Calculated properties

Q: What does DFT-HSE06 give for Ba3SrSb4O14 in Amm2?
A: The calculated energy band gap is 0.0 eV.

Q: What does optB86b-vdW give for the (0 1 0) surface plane of NbRu3Ni2Al4 in Amm2 (8.4 Å thick film) (remark: doubtful: it includes the strain energy of another functional's geometry)?
A: The surface energy γ is 2.3 J m-2.

Task: estimate the rev-vdW-DF2 result for In incorporated on the Ge sublattice in Sr2Pt3Al4Ge in P-4m2 (1 out of 4) (remark: doubtful: it includes the strain energy of another functional's geometry).
Answer: substitution energy E_sub 0.3 eV

Q: What does DFT-HSE06 give for a neutral Mo vacancy (site 2 of 4) in molybdic oxide in P1 (32-atom simulation cell)?
A: The calculated largest energy gap near the Fermi level is 1.413 eV and the calculated highest occupied to lowest unoccupied eigenvalue gap is 1.402 eV.
Experiment gives undoped MoO3 (orthorhombic, Pnma) a band gap of 3.03 eV (powder, UV-vis diffuse reflectance).

Q: What does DFT-HSE06 give for C incorporated on the As sublattice (site 6 of 6) in InAl2As3 in P1 (1 out of 12)?
A: The calculated largest energy gap near the Fermi level is 1.530 eV and the calculated highest occupied to lowest unoccupied eigenvalue gap is 0.000 eV.

Task: estimate the DFT-HSE06 result for the (1 0 0) surface plane of BaSrCdAs2 in Cmc21 (9.0 Å thick film).
Answer: calculated direct gap Eg,dir 1.091 eV

Q: What does DFT-PBEsol give for the (100) surface of BaUTe4 in C2/m (12.3 Å film)?
A: The work function Φ is 3.9 eV.

Q: What does DFT-HSE06 give for the (0 1 0) surface plane of PtNi2Cu3 in Cm (7.8 Å thick film)?
A: The average DOS within approximately ±0.2 eV of the Fermi level is 0.232 states/eV per atom, the spin polarization near EF is -0.24 % and the maximum local spin moment is 0.991 Bohr magnetons.